Computed values

VASP (PBEsol, Makov-Payne) run on single Sn dopant in HfO₂ at a relative chemical potential Δμ(O) of −2 eV finished: thermal trap depth of the first electron = 0.444 eV, optical depth of the first trapped electron = 1.40 eV, binding energy (BE) = 0.000 eV
DFT (r2SCAN) run on (101̄2)-oriented hexagonal SnSc₂C surface in P6₃/mmc finished: electron work function = 2.86 eV
Our DFT code (r2SCAN) run on GaAs, doped with 10^18.5 cm⁻³ Zn, grown at 520 °C with anion share 0.5 (remark: in holes, at the solubility limit) finished: log₁₀(doping limit/cm⁻³) = 20.22
PBE phonon scattering with HSE06-matched bands in an energy-diffusion equation run on 1.52-micron-thick (GeSi)(Si) with 2E15/cm³ doping finished: electron drift velocity v_d at breakdown = 0.835 10⁷ cm/s
DFT (r2SCAN) run on trigonal Nd₄PO₄Cl in P3̄m1 finished: formation energy from the elements = -3.13 eV atom⁻¹
DFT (r2SCAN) run on monoclinic LaNaS₂ in P2/m finished: atomic volume = 25.4 Å^3/atom
r2SCAN+rVV10 run on cubic RhLaSi in P2₁3 finished: magnetic moment per atom = 0.00 μ_B/atom
BEEF-vdW run on tetragonal Al₄Pa in I4/mmm (remark: the magnetic order is undecided) finished: highest magnetic moment on any atom = 0.66 μ_B, μ_0M = 0.11 T, Fermi-level spin polarization magnitude = 40 %, ferromagnetic stabilization energy relative to the lowest competing magnetic order = 3 meV per magnetic atom
DFT (r2SCAN) run on KInO2 in R-3m finished: density ρ = 5.33 g/cm3, decomposition energy (negative if stable) = -117 meV atom⁻¹, E_coh = 4.05 eV atom⁻¹
DFT (r2SCAN) run on Si: silicon with 2 O and 1 Si added, structure 555e7c finished: relative energy (starting structure = 0) = -0.54 eV
r2SCAN+rVV10 run on hexagonal Th₅Ac₂Si₁₂ in P6/mmm finished: density ρ = 7.58 g/cm3, E_coh = 5.71 eV atom⁻¹, density of states at the Fermi level = 0.63 per eV per atom
r2SCAN+rVV10 run on Sb2Se3 in P21/c finished: formation energy from the elements = -0.26 eV atom⁻¹; vs observed: Sb2Se3 (Pnma): formation enthalpy = -128 kJ/mol (at 298.15 K, by direct synthesis calorimetry)
Our DFT code (LDA) run on TiC metal gate on 1.2 nm HfO₂ over a 0.5 nm SiO₂ interfacial layer (3 C incorporated in the O plane, 2 Hf and 2 Ta in the contact plane) finished: V_th = 0.423 V, sheet carrier concentration in the channel = 5.64 10¹²/cm², effective metal work function = 4.61 eV, work of separation = 9.40 J/m²
DFT (r2SCAN) run on tetragonal FeSi₂ (remark: the magnetic order is undecided) finished: highest magnetic moment on any atom = 0.18 μ_B, μ_0M = 0.05 T, Fermi-level spin polarization magnitude = 73 %, ferromagnetic stabilization energy relative to the lowest competing magnetic order = 0.0 meV per magnetic atom
DFT (r2SCAN) run on tetragonal Tc₂ThSi₂ in I4/mmm finished: atomic volume = 17.8 Å^3/atom
r2SCAN+rVV10 run on (0001)-oriented trigonal Be₃LaKO₅ surface in P321 finished: γ_surf = 0.35 J/m²